DFT results

- CdSbO2Cl [C2/m]: r²SCAN effective mass of electrons 0.59 mₑ
- Co3NiCu2 [P4mm]: LDA calculated E<sub>gap</sub> 0.00 eV
- S [I4/mmm, no. 139], at 2 GPa: LDA atomic volume 19.3 Å^3/atom [experimental value: S (Fddd) at ambient pressure: volume 25.76 Å³/atom (298 K, diffraction)]
- Ga<sub>5</sub>In<sub>2</sub>P<sub>6</sub>Sb [R3m, no. 160], +2.25% equibiaxial strain in (0001), other strain components zero: r²SCAN strain-induced change in total energy 12.03 meV/atom, avg. in-plane stress (+ = tension) 3.668 GPa